Computed values

HSE predicts that CdSiO3 (P21/c, No. 14) has a computed lowest direct bandgap of 4.47 eV. Experiment gives it a band gap of 5.1 eV (powder, 10 K, synchrotron UV-VUV luminescence excitation edge). DFT-LDA predicts that SbF3 (Ama2, No. 40) has a ΔEf of -2.50 eV atom⁻¹. In experiments on it, the formation enthalpy is -915.5 kJ/mol (orthorhombic, 298 K). RPBE predicts that Cs2CuCl4 (Pnma, No. 62) has a ΔEf of -1.39 eV atom⁻¹. HSE06+D3 gives rhombohedral B4C (R-3m) a G_iso of 191 GPa, an isotropic Young's modulus of 456 GPa, a polycrystalline Poisson's ratio ν of 0.190, a second-order elastic constant C11 of 540 GPa, a second-order elastic constant C12 of 126 GPa and a second-order elastic constant C13 of 77.2 GPa. In the lab, it shows a shear modulus of 188 GPa (ceramic, hot pressed), a Young's modulus of 448 GPa (rhombohedral) and a Poisson's ratio of 0.18 (typical polycrystalline ceramic, density 2.52 g/cm3). revPBE+D3 gives tetragonal KO2 a volume per atom of 17.8 A^3/atom. When KO2 (I4/mmm) is measured, the volume is 18.16 Å³/atom (diffraction). r²SCAN+rVV10 predicts that M'-YTaO4 (P2/c) has a lattice parameter a of 5.105 Å, a b of 5.427 Å, a c of 5.293 Å and an angle β between lattice vectors a and c of 96.45 °. Measurements on YTaO4 (P2/c) find a = 5.11, c = 5.292 Å (XRD, on the paper's own axes). HSEsol gives berthierite (FeSb2S4) a lattice parameter a of 11.382 Å, a b of 3.746 Å and a c of 14.143 Å. Experiment gives FeSb2S4 (Pnma) a = 11.385, b = 3.765, c = 14.147 Å (orthorhombic berthierite, Pnma setting, powder XRD, on the paper's own axes). revPBE+D3 predicts that LiNb3O8 (P21/c, No. 14) has a volume per atom of 11.4 A^3/atom. In the lab, it shows a volume of 11.40 Å³/atom (diffraction).